{"compound": "Li2ZrS3", "space_group": "C2/m", "method": "r²SCAN+D3", "net magnetization [Bohr magnetons per atom]": 0.00}
{"compound": "AgCoCrS3", "space_group": "R3m", "method": "r2SCAN", "heat of formation [eV atom⁻¹]": -0.64}
{"compound": "CrI2", "space_group": "Immm", "method": "r²SCAN+rVV10", "largest atomic magnetic moment [μB]": 3.68, "magnetisation μ0M [T]": 0.00, "lowest energy among non-FM spin configurations, referenced to FM [meV per magnetic atom]": -6, "measured": "CrI2 (Cmc21): ordered moment 2.95 μB (for Cr, 8 K, time-of-flight neutron powder diffraction)"}
{"compound": "PdP2", "space_group": "C2/c", "method": "r2SCAN", "heat of formation [eV atom⁻¹]": -0.50}
{"compound": "Na3LiCl4", "space_group": "Pm-3m", "method": "HSE06", "theoretical direct band gap [eV]": 6.72}
{"compound": "Bi2WO6", "space_group": "C2/m", "method": "HSE06", "theoretical direct band gap [eV]": 3.39}
{"compound": "Rb2KTaSe4", "space_group": "P-1", "method": "r2SCAN", "net magnetization [Bohr magnetons per atom]": 0.00}
{"compound": "BaMgSiO4", "space_group": "P63", "method": "r2SCAN", "heat of formation [eV atom⁻¹]": -3.16}
{"compound": "Hf3CuAu2In3", "space_group": "P-4m2", "method": "r2SCAN", "net magnetization [Bohr magnetons per atom]": 0.00}
{"compound": "Pb3Ta2Sb2O13", "space_group": "Cm", "method": "r2SCAN", "net magnetization [Bohr magnetons per atom]": 0.00}
{"compound": "BaSn", "space_group": "Cmcm", "method": "PBE", "net magnetization [Bohr magnetons per atom]": 0.00}
{"compound": "rock-salt TlBr", "space_group": "Fm-3m", "method": "HSE06", "theoretical bandgap [eV]": 2.69, "measured": "TlBr (Pm-3m): band gap 2.66 eV (indirect)"}
{"compound": "CsBaTaO4", "space_group": "Pnma", "method": "HSEsol", "volume [Å³/atom]": 19.5}
{"compound": "CoAlH6", "space_group": "R-3", "system": "start: HSE06", "method": "G0W0@HSE06", "smallest direct quasiparticle gap from G0W0 on top of HSE06 [eV]": 3.29, "minimum direct gap minus fundamental gap (G0W0 on HSE06) [eV]": 0.02}
{"compound": "cubic perovskite KMnF3", "space_group": "Pm-3m", "method": "r²SCAN+U", "heat of formation [eV atom⁻¹]": -3.04}
{"compound": "CsGdS2", "space_group": "R-3m", "method": "PBE", "D_calc [g/cm3]": 4.88, "E_compound − E_competing phases [meV atom⁻¹]": -153, "atomisation energy per atom [eV atom⁻¹]": 4.48}